Calculated properties

With r2SCAN, we obtain for LiFePO4 (I-4) (spins ferromagnetic) a largest spin moment on one atom of 3.583 μB. As measured, LiFePO4 (olivine, Pnma) has an ordered moment of 3.93 μB (single crystal, for Fe, 10 K, single-crystal neutron diffraction).

With PBEsol, we obtain for HfSiC2 (R3m) a volume of 12.9 Å³/atom.

Calculations on InGaAs2 (R3m) (on the lattice of InGaP2) with PBE yield a calculated band gap of 0.27 eV. Measurements on Ga0.5In0.5As (alloy, F-43m) find a band gap of 0.72 eV (polycrystal, 300 K, direct, n = 5e16 to 2.5e18 cm-3, photoconductivity).

Calculations on orthorhombic Ge$_{2}$N$_{2}$O (Imm2, orthorhombic) with r2SCAN yield an electron effective mass of 0.33 m_e.

With MS2, we obtain for trigonal In$_{6}$NP$_{3}$Sb$_{2}$ (P3m1, trigonal) a density of states within about 0.4 eV of the Fermi level of 0.078 states/eV per atom.

Calculations on cubic C$_{4}$Ta$_{3}$Ti (Pm$\bar{3}$m, cubic) with PBE+rVV10L (remark: doubtful: it includes the strain energy of another functional's geometry) yield a formation energy of -0.77 eV/atom.

With RPBE, we obtain for cubic diamond (carbon) a shear modulus (Hill average) of 505.3 GPa, a Young's modulus (Hill average) of 1080 GPa, an elastic constant C44 of 550.1 GPa, a transverse speed of sound in a polycrystal of 12.16 km/s and an elastic Debye temperature of 2192 K. Measurements on C (Fd-3m) find a shear modulus of 535.7 GPa (diamond), a Young's modulus of 1000 GPa (diamond, 298 K), a C44 of 577 GPa (cubic, single crystal), a transverse speed of sound of 12300 m/s (diamond) and a Debye temperature of 2230 K (compiled low-temperature limit).

With r2SCAN, we obtain for monoclinic GeO$_{6}$SnZn$_{2}$ (C2/m, monoclinic) (uniaxial strain ∥ [001]: +1%) a longest distance from Ge to its first shell of neighbours of 1.982 Å and a mean transverse strain of -0.139 %.

With HSE06@PBE, we obtain for a sheet of WTe2 (+1% biaxial strain in its plane) an ionization potential of 4.80 eV.

With MACE-MPA-0 (machine-learned potential), we obtain for rhombohedral CuZn (R$\bar{3}$m, rhombohedral) a formation energy of -0.06 eV/atom. Measurements on CuZn (β′, Pm-3m) find a formation enthalpy of -23.45 kJ/mol (298 K).

Calculations on cubic thallium manganese fluoride (Pm$\bar{3}$m, cubic) with PBEsol yield a formation energy of -2.09 eV/atom.

With mBJ, we obtain for CuPt-ordered GaP$_{0.5}$As$_{0.5}$ (R3m, rhombohedral) a calculated band gap of 1.75 eV. When GaP0.5As0.5 (alloy, F-43m) is measured, the band gap is 2.0 eV (300 K).

With LDA, we obtain for Cu3AgBr4 (P-43m) a volume of 22.8 Å³/atom.

Calculations on TiNbCo4 (R-3m) with PET-OMat-S (machine-learned potential) yield a volume of 12.4 Å³/atom.

Calculations on SnTiMoTe6 (Cm) with PBE yield a lattice constant a of 15.33 Å, a lattice constant b of 3.737 Å, a lattice constant c of 9.477 Å, a density of 6.548 g/cm³, a mean distance to the nearest neighbour of 2.788 Å and a β of the conventional cell of 106.2 °.

With PBE, we obtain for half-Heusler BiNiY a calculated smallest direct gap of 0.797 eV.

Calculations on tetragonal CoHfNiSi$_{2}$ (I$\bar{4}$m2, tetragonal) with PBE yield a volume of 13.5 Å³/atom.

Calculations on hexagonal ordered In$_{0.5}$Ga$_{0.5}$Se (P6$_{3}$mc, hexagonal) with GW (G0W0 from PBE) yield a calculated smallest direct gap of 1.180 eV.

With r2SCAN+rVV10, we obtain for hexagonal beryllium (P6$_{3}$/mmc, hexagonal) (at 8 GPa) a calculated band gap of 0.00 eV. In experiments on Be (P63/mmc) at ambient pressure, the band gap is 0 eV (a metal, no gap).

Calculations on tetragonal Cl$_{3}$HRb$_{4}$ (P4/mmm, tetragonal) ((100) in-plane biaxial strain of -1.5%, no out-of-plane cell relaxation) with PET-MAD-S 1.6 (machine-learned potential) yield an energy relative to the unstrained cell of 1.870 meV/atom and a mean in-plane stress, positive in tension of -0.589 GPa.

With HSE06@PBE, we obtain for tetragonal ordered Mg$_{0.5}$Zn$_{0.5}$O (I$\bar{4}$2d, tetragonal) (+1% isotropic strain within the (100) plane) a calculated smallest direct gap of 3.758 eV. Experiment gives Mg0.5Zn0.5O (alloy, P63mc) a band gap of 4.5 eV (film).

With PBE, we obtain for rhombohedral Na$_{2}$NbO$_{6}$Ta (R3, rhombohedral) a formation energy of -2.56 eV/atom.

With PBEsol, we obtain for ilmenite-type LiNbO3 (R-3) (+1.2% biaxial strain in the (10-10) plane) (remark: doubtful) an electron effective mass of 1.89 m_e.

With PET-MAD-S 1.6 (machine-learned potential), we obtain for tetragonal AlGa$_{2}$P$_{3}$ (I$\bar{4}$m2, tetragonal) ((001) in-plane biaxial strain of -2.4%, no out-of-plane cell relaxation) an energy relative to the unstrained cell of 13.88 meV/atom and a mean in-plane stress, positive in tension of -4.811 GPa.